formula & space group & system & functional & remark & result & experimental value \\
\hline
Zr2N2ClBr & R3m & sheet, 3 layers & HSE06 & doubtful & EA 5.0 eV & - \\
Al$_{2}$Sc$_{5}$N$_{7}$ & R$\bar{3}$m, rhombohedral & substitutional O impurity at the N site (O$_{N}$) (site 3 of 4), 14.3% O substitution & LDA & - & theoretical largest energy gap near the Fermi level 0.519 eV; theoretical HOMO-LUMO gap 0.000 eV & - \\
Ge$_{2}$PbSiN$_{4}$O$_{2}$ & P1, triclinic & - & MACE-MPA-0+D3(BJ) (machine-learned potential) & - & Voigt–Reuss–Hill shear modulus 35.73 GPa; aggregate Young's modulus Y (VRH) 90.12 GPa; highest Γ-point phonon frequency of the simulation cell 822.4 cm⁻¹; VRH Poisson's ratio 0.261; longitudinal sound velocity v$_{l}$ (polycrystalline) 4.537 km/s; transverse acoustic velocity v$_{T}$ in polycrystalline form 2.580 km/s & - \\
Ba$_{4}$Si$_{5}$Ge$_{3}$ & C2, monoclinic & - & PBEsol & - & DOS near E$_{F}$ (about ±0.4 eV) 0.337 states/eV per atom; energy of mixing ΔE$_{mix}$ (reference states: BaGe$_{2}$ and BaSi$_{2}$, both in space group I41/amd) 6.380 meV atom⁻¹ & - \\
BeLiAs & P4/nmm, tetragonal & (001) surface plane, 18.2 Å thick & PBE0@PBE & - & EA 1.4 eV & - \\
rock-salt BaS & Fm$\bar{3}$m, cubic & (110) surface plane, 20.2 Å thick & PBE+D3(BJ) & - & ionisation energy 3.8 eV & BaS (cubic, Fm-3m): ionisation energy = 4.9 eV (298 K, photoelectric threshold) \\
ZnMgO$_{2}$ & C2/m, monoclinic & (010) surface plane, 6.0 Å thick & PBEsol & - & EA 3.9 eV & - \\
Sn$_{2}$GeSe$_{6}$ & P$\bar{3}$1m, trigonal & 2D slab, 1L nanosheet & LAK & - & theoretical E$_{g}$^dir 1.340 eV & - \\
SnSi$_{5}$C$_{6}$ & P3m1, trigonal & neutral C vacancy (V$_{C}$) (site 1 of 6), 48-atom simulation cell, with respect to the elemental phases & LDA & doubtful: it includes the strain energy of another functional's geometry & defect formation enthalpy ΔH$_{f}$ 3.1 eV & - \\
BaSr2Ti3O9 & P-3m1 & - & MACE-MPA-0 (machine-learned potential) & - & heat of formation -3.3 eV/atom & - \\
Al$_{6}$As$_{4}$SbP & C222, orthorhombic & - & PBEsol & doubtful & orientationally averaged electronic relative permittivity ε$_{r}$,∞ 9.919; directionally averaged long-wavelength refractive index 3.149 & - \\
PTaC$_{2}$ & R3m, rhombohedral & (11$\bar{2}$0) surface plane, 12.1 Å thick & PBEsol & doubtful: the cells may differ in a second way, such as a distortion that only some of them made, so their differences needn't come from the stated change & DOS near E$_{F}$ (about ±0.2 eV) 0.486 states/eV per atom & - \\
Mo$_{2}$W$_{2}$TaN$_{5}$ & P$\bar{6}$m2, hexagonal & substitutional C impurity at the N site (C$_{N}$) (next to 6 W), 5% C substitution & PBE & - & DOS near E$_{F}$ (about ±0.4 eV) 0.486 states/eV per atom & - \\
MnNaSb & P4/nmm, tetragonal & (100) surface plane, 4.3 Å thick & MACE-MPA-0 (machine-learned potential) & not the ground state & specific surface energy 0.6 J/m² & - \\
ε-FeSi & P213 & (001) surface, 6.6 Å film & optB88-vdW & doubtful & theoretical band gap E$_{g}$ 0.0 eV & bulk FeSi (cubic B20, P213): band gap = 0.07 eV (single crystal, 10 K, infrared reflectivity with Kramers-Kronig analysis) \\
NbTaLi$_{2}$O$_{6}$ & R3, rhombohedral & substitutional Mo impurity at the Ta site (Mo$_{Ta}$), substituted fraction x = 1/4 & PBE & - & theoretical largest energy gap near the Fermi level 2.598 eV; theoretical HOMO-LUMO gap 0.000 eV & - \\